Crystal & Space group & Method & Remark & Result & experiment \\
\hline
Ba$_{5}$Bi$_{2}$O$_{11}$ & Amm2 & r2SCAN & - & E$_{form}$ -2.09 eV/atom & - \\
TaBaSe$_{3}$ & P6$_{3}$/mmc & r2SCAN+rVV10 & - & E$_{form}$ -1.53 eV/atom & - \\
K2Ni4GeP3 & Pm & r2SCAN+rVV10 & - & mass density 4.17 g cm⁻³; cohesive energy (E$_{coh}$) 4.12 eV/atom; total density of states (TDOS) at E$_{F}$ 0.277 per eV per atom & - \\
CrCaNaO$_{3}$ & Fddd & r2SCAN+U & the magnetic order is undecided & maximum on-site magnetic moment 2.51 Bohr magnetons; saturation magnetic polarisation J$_{s}$ 0.53 T & - \\
YLaSi$_{4}$ & I-4m2 & r2SCAN & - & E$_{form}$ -0.63 eV/atom & - \\
Rb2LiMoCl6 & P-6m2 & r2SCAN & - & mean atomic volume 26.4 A^3/atom & - \\
CsCuBr2 & C2/c & r2SCAN+rVV10 & - & net magnetic moment μ 0.00 μB per atom & - \\
ThTl$_{2}$F$_{6}$ & P-62m & optB86b-vdW & - & mean atomic volume 17.5 A^3/atom & - \\
TlCsO$_{2}$ & P6$_{3}$/mmc & HSE06+D3 & - & E$_{form}$ -0.99 eV/atom & - \\
EuClF & P-62m & r2SCAN & - & calculated E$_{gap}$ 0.60 eV & - \\
AlNi$_{3}$RbO$_{8}$ & R-3m & r2SCAN+rVV10 & - & mean atomic volume 13.8 A^3/atom & - \\
Cr$_{2}$FeS$_{4}$ & P-3m1 & r2SCAN & - & mean atomic volume 17.4 A^3/atom & Cr2FeS4 (Fd-3m): volume = 17.85 Å³/atom (diffraction) \\